Calculated properties

DFT-PBEsol run on BiNbO4 in Cmc2_1, -1% isotropic strain within the (001) plane finished: strain energy = 2.021 meV atom⁻¹, average in-plane stress (tensile positive) = -2.364 GPa
hybrid DFT (HSE06) run on VRuCoSi3 in R3m, at 3 GPa finished: calculated bandgap energy = 0.00 eV
PET-MAD-S 1.6 (machine-learned potential) run on CdTl4Sb4Se in R3m finished: lowest q = 0 optical phonon frequency ν_opt (minus sign if imaginary) = 17.99 cm^-1
PET-OMAD-S (machine-learned potential) run on HgZnSn2P4 in I-4 finished: volume = 23.6 Å^3/atom
rVV10 run on Nb5Zn in P-62m (remark: doubtful: it includes the strain energy of another functional's geometry) finished: heat of formation = 0.24 eV per atom
DFT (LDA) run on Pt2CuAl in Fm-3m finished: mean density of states in a window of roughly ±0.2 eV centred on E_F = 0.458 states/eV per atom, average electron speed at the Fermi level = 6.205 10⁵ m/s, structural energy difference relative to the I4/mmm form = 57.36 meV atom⁻¹
DFT (r2SCAN) run on La2Zr2O7 in Fd-3m finished: heat of formation = -3.80 eV per atom [expt.: formation enthalpy = -4102 kJ/mol (powder, 298 K, high-temperature oxide melt drop solution calorimetry)]
DFT-PBEsol run on CuTlGeS4 in I-4 finished: electron effective mass m* = 0.13 m_0
rVV10 run on Ti3Se2 in I4/mmm finished: elastic stiffness constant C33 = 56.48 GPa, elastic stiffness constant C44 = 17.23 GPa, polycrystalline Poisson's ratio ν (Hill average) = 0.234
TASK run on Sc3Ga2Al2N7 in R-3m finished: direction-averaged hole mass m_h (harmonic mean) = 0.595 m_0
MACE-MPA-0 (machine-learned potential) run on CaCd2GeSi in I4mm (remark: without LO-TO splitting) finished: maximum zone-center phonon frequency (no LO-TO splitting) = 327 cm^-1
hybrid DFT (HSE06) run on Ga3Al2PAs4 in R3m (remark: without LO-TO splitting) finished: maximum zone-center phonon frequency (no LO-TO splitting) = 389 cm^-1
DFT (r2SCAN) run on LaLuScCu3 in I4/mmm (remark: without LO-TO splitting) finished: maximum zone-center phonon frequency (no LO-TO splitting) = 200 cm^-1
DFT-PBEsol run on LaSe2 in Immm, +1.5% isotropic strain within the (010) plane (remark: doubtful) finished: average electronic part of the relative permittivity = 7.709, directionally averaged long-wavelength refractive index = 2.776
HISS run on LiAt in F-43m finished: calculated min. direct gap = 4.393 eV
DFT (r2SCAN) run on InGa3As2Sb2 in Pm finished: heat of formation = -0.29 eV per atom
rVV10 run on Sn3SeS5 in R3 finished: calculated min. direct gap = 0.989 eV
DFT-PBEsol run on Cs4TlICl4 in I4/m finished: direction-averaged hole mass m_h (harmonic mean) = 0.537 m_0, Hill shear modulus = 6.19 GPa, Young's modulus (Voigt–Reuss–Hill average) = 16.14 GPa, ω_max(Γ) of the simulation cell = 131.4 cm^-1, mixing energy relative to Cs4TlCl5 and Cs4TlI5 in the I4 structure = 10.13 meV atom⁻¹, polycrystalline Poisson's ratio ν (Hill average) = 0.304
DFT (LDA) run on Ga2AlTe3 in C2/m finished: direction-averaged hole mass m_h (harmonic mean) = 0.526 m_0
hybrid DFT (HSE06) run on ordered In0.75Ga0.25P in P-4m2 finished: calculated bandgap energy = 1.56 eV [expt.: In0.75Ga0.25P (P63mc): band gap = 1.6 eV (nanostructure, 10 K, photoluminescence assigned to band-to-band emission)]
hybrid DFT (HSE06) run on PbCdSnS3 in P3m1, -0.75% isotropic strain within the (0001) plane finished: calculated min. direct gap = 0.951 eV, strain energy = 0.843 meV atom⁻¹, average in-plane stress (tensile positive) = -0.760 GPa
DFT (LDA) run on MgZnAsI in R-3m finished: electron effective mass m* = 0.30 m_0
DFT (r2SCAN) run on Pb3Ge3S2Se2Te2 in Cm finished: heat of formation = -0.34 eV per atom
AM05+SOC run on BaIrF6 in R-3m finished: magnetic moment = 0.04 Bohr magnetons per atom
DFT-PBEsol run on Zr6FeIn2 in P-62m finished: mean density of states in a window of roughly ±0.2 eV centred on E_F = 1.187 states/eV per atom, Hill shear modulus = 40.44 GPa, Young's modulus (Voigt–Reuss–Hill average) = 107.7 GPa, elastic stiffness constant C11 = 165.0 GPa, elastic stiffness constant C12 = 87.46 GPa, elastic stiffness constant C13 = 73.39 GPa
DFT-PBEsol run on CaPtFeSi2 in I-4m2 (remark: without LO-TO splitting) finished: maximum zone-center phonon frequency (no LO-TO splitting) = 422 cm^-1
DFT-PBEsol run on NaCuC2 in P4/mmm, +2% isotropic strain within the (110) plane finished: lowest q = 0 optical phonon frequency ν_opt (minus sign if imaginary) = 92.51 cm^-1
DFT-PBEsol run on Mg2Cd2HgTe5 in R3m, at 4.5 GPa finished: volume = 30.9 Å^3/atom
hybrid DFT (HSE06) run on Co2Zn2Si in P-3m1 finished: elastic stiffness constant C33 = 251.9 GPa, elastic stiffness constant C44 = 59.86 GPa, polycrystalline Poisson's ratio ν (Hill average) = 0.324, v_L (polycrystal) = 5.718 km s⁻¹, polycrystalline shear wave velocity = 2.917 km s⁻¹, Debye temperature from elastic wave velocities = 416.9 K
hybrid DFT (HSE06) run on AgCuHgPbTe4 in I-4 finished: calculated bandgap energy = 0.00 eV
DFT (r2SCAN) run on Lu4Ir2AgAuC2 in I4/mmm, +1.12% shear, axes [100] and [001] finished: lowest q = 0 optical phonon frequency ν_opt (minus sign if imaginary) = -27.66 cm^-1
vdW-DF2 run on alpha-AgGaO2 in R-3m finished: volume = 13.5 Å^3/atom [expt.: AgGaO2 (Pna21): volume = 13.59 Å³/atom (293 K, diffraction)]